Mn2NiVO6 (space group P21/m, monoclinic) was studied in PBE+U, where its unit-cell parameter a equals 5.018 angstrom, its unit cell dimension b equals 7.563 angstrom, its c-axis lattice parameter equals 5.383 angstrom and its angle between the a and c axes of the conventional cell equals 90.50 °.
YGaAl2N4 (space group P3m1, trigonal) (-2% uniaxial strain along [0001]) was studied in GGA-PBE, where its mean strain normal to the load axis equals 0.560 %.
Ti5MoN6 (space group C2/m, monoclinic) (-2.4% uniaxial strain along [001]) was studied in PET-MAD-S 1.6 (machine-learned potential), where its volume equals 9.5 A^3/atom.
Within GGA-PBEsol, ordered Ba0.5Sr0.5RuO3 (space group Imm2, orthorhombic) (-1.5% uniaxial strain along [010]) is found to have a calculated band gap Eg of 0.00 eV.
Within LAK, CoRuAl (space group F-43m, cubic) is found to have a N(E) within ~0.2 eV of EF of 0.623 states/eV per atom, a spin polarization near EF of -58.89 % and a maximum atom-resolved spin moment of 2.147 Bohr magnetons.
Within PBE+D3(BJ), ordered W0.5Mo0.5SSe (space group P3m1, trigonal) is found to have a volume of 18.6 A^3/atom.
Within GGA-PBEsol, a sheet of RuFeBr6 (-0.8% biaxial strain in its plane) (remark: doubtful) is found to have a workfunction of 5.71 eV.
Ti3MoRuCo (space group P4mm) (+0.5% biaxial strain in the (001) plane) was studied in RPBE, where its N(E) within ~0.2 eV of EF equals 0.764 states/eV per atom, its spin polarization near EF equals -3.12 % and its maximum atom-resolved spin moment equals 0.645 Bohr magnetons.
YScGaN3 (space group Imm2) (-1.5% biaxial strain in the (001) plane) was studied in MACE-MPA-0+D3(BJ) (machine-learned potential), where its volume equals 11.5 A^3/atom.
In experiments on unstrained BaTiO3 (P4mm), the volume is 12.86 Å³/atom (diffraction). tetragonal perovskite BaTiO3 (+1% biaxial strain in the (001) plane) was studied in GGA-PBE, where its volume equals 13.5 A^3/atom.
InGaAlP3 (space group Cm, monoclinic) was studied in RPBE, where its directional harmonic mean hole mass ⟨1/mh*⟩⁻¹ equals 0.263 m_0.
ordered In0.25Ga0.25Al0.5N (space group P3m1, trigonal) (+1% uniaxial strain along [0001]) was studied in PET-MAD-S 1.6 (machine-learned potential), where its strain energy per atom equals 1.230 meV/atom and its uniaxial stress (tension positive) equals 3.324 GPa.